{"compound": "Fe3GaC", "space_group": "Pm-3m", "system": "spins ferromagnetic", "method": "PBEsol", "a-axis length [Å]": 3.719, "calculated density [g cm⁻³]": 8.046, "mean NN distance [Å]": 2.014}
{"compound": "trigonal Sn₂GeSi", "space_group": "P3m1", "method": "PBE", "a-axis length [Å]": 4.290, "lattice constant c [Å]": 7.242, "calculated density [g cm⁻³]": 4.864, "mean NN distance [Å]": 2.614, "d_min(Ge–first shell) [Å]": 2.568, "longest Ge bond length in the first coordination shell [Å]": 2.693}
{"compound": "rhombohedral strontium nitride bromide (Sr₂NBr)", "space_group": "R3̄m", "method": "r2SCAN", "computed minimum direct energy gap [eV]": 2.269}
{"compound": "orthorhombic TiIrSi₂", "space_group": "Pmmm", "method": "PET-OMat-S (machine-learned potential)", "volume per atom [Å3/atom]": 13.9}
{"compound": "cubic yttrium monoantimonide (YSb)", "space_group": "F4̄3m", "method": "LAK", "volume per atom [Å3/atom]": 43.8, "expt.": "YSb (Fm-3m): volume = 29.28 Å³/atom (diffraction)"}
{"compound": "hexagonal W₂MoN₃", "space_group": "P6̄m2", "method": "PBEsol", "K_0 [GPa]": 385}
{"compound": "hexagonal aluminium nitride (AlN)", "space_group": "P6₃/mmc", "method": "PBEsol", "modulus of rigidity (Hill average) [GPa]": 189.6, "Young's modulus E in the Hill approximation [GPa]": 454.8, "E − E_rocksalt [meV atom⁻¹]": 165.3, "Poisson's ratio (Hill)": 0.200, "polycrystalline longitudinal sound velocity [km/s]": 11.20, "expt.": "AlN (P63mc): shear modulus = 130 GPa (polycrystal, ultrasonic), Poisson's ratio = 0.24 (ceramic, 298 K, hot-pressed), longitudinal speed of sound = 10.45 km/s (ceramic, sintered, 1-2% porosity, typical value); AlN (hexagonal, P63mc): Young's modulus = 350 GPa (ceramic, approximate)"}
{"compound": "monoclinic TiTa₅Ru₆", "space_group": "P2/m", "system": "-2% biaxial strain parallel to (010)", "method": "r2SCAN", "density of states within about 0.4 eV of the Fermi energy [states/eV per atom]": 0.555, "total energy per atom referenced to zero strain [meV atom⁻¹]": 17.21, "mean biaxial stress (tension positive) [GPa]": -9.040}
{"compound": "rhombohedral germanium(II) sulfide (GeS)", "space_group": "R3m", "system": "-1% biaxial strain parallel to (0001)", "method": "LDA", "lowest Γ-point phonon frequency excluding acoustic modes (imaginary reported as negative) [1/cm]": 102.2}
{"compound": "SnWS4", "space_group": "P2/m", "method": "rev-vdW-DF2", "computed E_g [eV]": 0.00}
{"compound": "orthorhombic AuCuCd₂Pb₂", "space_group": "F222", "method": "MS2", "remark": "doubtful", "density of states within about 0.2 eV of the Fermi energy [states/eV per atom]": 0.350}
{"compound": "cubic BaPbTiSnO₆", "space_group": "F4̄3m", "system": "uniaxial [001] strain of -2.4%", "method": "PET-OMAD-S (machine-learned potential)", "total energy per atom referenced to zero strain [meV atom⁻¹]": 5.835, "longitudinal stress in uniaxial tension (+) or compression (−) [GPa]": -6.147}